* SrYO₂ [P2₁/m, No. 11]: r²SCAN volume 19 A^3/atom
* NaCoTaO4 [P3]: r²SCAN+U volume 12 A^3/atom
* BaMnSc₂S₅ [Cmcm, No. 63]: r²SCAN volume 22 A^3/atom
* Al2CO5 [P-1]: r²SCAN+rVV10 volume 11 A^3/atom
* phosphorus pentoxide (P₂O₅) [Pmn2₁, No. 31]: r²SCAN+rVV10 volume 14 A^3/atom; vs observed: P2O5 (Pnma): volume = 11.50 Å³/atom (233 K, diffraction)
* Zr₂Cr₃Si₅ [P-4m2, No. 115]: r²SCAN volume 15 A^3/atom
* Sr₄ScO₅ [I4/m, No. 87]: r²SCAN volume 18 A^3/atom
* ZrSnN₂ [R3m, No. 160]: r²SCAN+rVV10 volume 16 A^3/atom
* ScS₂ [Pnma, No. 62]: r²SCAN volume 22 A^3/atom
* Cs₂KEuF₆ [Fm-3m, No. 225]: r²SCAN+rVV10 volume 21 A^3/atom
* KAl23O34 [Cm]: HSE volume 11 A^3/atom
* Na₇VO₆ [P2₁3, No. 198]: r²SCAN volume 14 A^3/atom
* chlorine monofluoride (ClF) [P2₁/c, No. 14]: rev-vdW-DF2 volume 19 A^3/atom
* Cd₂NiO₂(OH)₂ [R-3m, No. 166]: r²SCAN volume 10 A^3/atom
* C15 CaNi₂ [Fd-3m, No. 227]: r²SCAN volume 15 A^3/atom
* Ti₄N [Cmce, No. 64]: r²SCAN volume 15 A^3/atom